Calculated properties

crystal & space group & system & expt. & method & remark & result \\
\hline
V$_{2}$ZnO$_{6}$ & C2, No. 5 & neutral v$_{Zn}$, 36-atom supercell & V2ZnO6 (C2): optical gap = 2.09 eV (from a Tauc plot for an indirect gap, at an unstated temperature, by diffuse reflectance, on a powder) & DFT (PBEsol) & - & calculated largest E$_{g}$ near the Fermi energy 2.529 eV; calculated occupied-unoccupied gap 0.000 eV \\
orthorhombic PbF$_{2}$ & - & (010)-oriented surface, 7.7 Å thick layer & bulk PbF2 (CaF2 type, Fm-3m): band gap = 5.0 eV (approximate) & revTPSS & - & calculated energy gap 4.56 eV \\
La$_{2}$CaS$_{4}$ & I$\bar{4}$2d, No. 122 & Y$_{Ca}$, substituted fraction x = 1/4 & - & DFT (PBEsol) & doubtful & substitutional energy 0.27 eV \\
Ni$_{2}$Pd & P$\bar{3}$m1, No. 164 & - & - & DFT (PBEsol) & - & C11 340.5 GPa; C12 154.5 GPa; C13 133.8 GPa; C33 363.4 GPa; C44 81.27 GPa; Poisson's ratio from the Hill-averaged bulk and shear moduli 0.318 \\
B6N3AsP2 & P31m & - & - & AM05 & - & calculated energy gap 0.23 eV \\
ZnNa$_{2}$GeO$_{4}$ & C2/m, No. 12 & Cu$_{Zn}$, substituted fraction x = 1/4 & - & PET-OMat-S (machine-learned potential) & - & substitutional energy 1.89 eV \\
Sn$_{3}$Pb$_{5}$Se$_{8}$ & P2/m, No. 10 & - & - & HSEsol & - & calculated occupied-unoccupied gap 0.177 eV \\
Hf3ZrO8 & Pmm2 & Bi substituting for Hf (site 1 of 2), 1 in 6 & - & DFT (PBEsol) & doubtful & substitutional energy 8.18 eV \\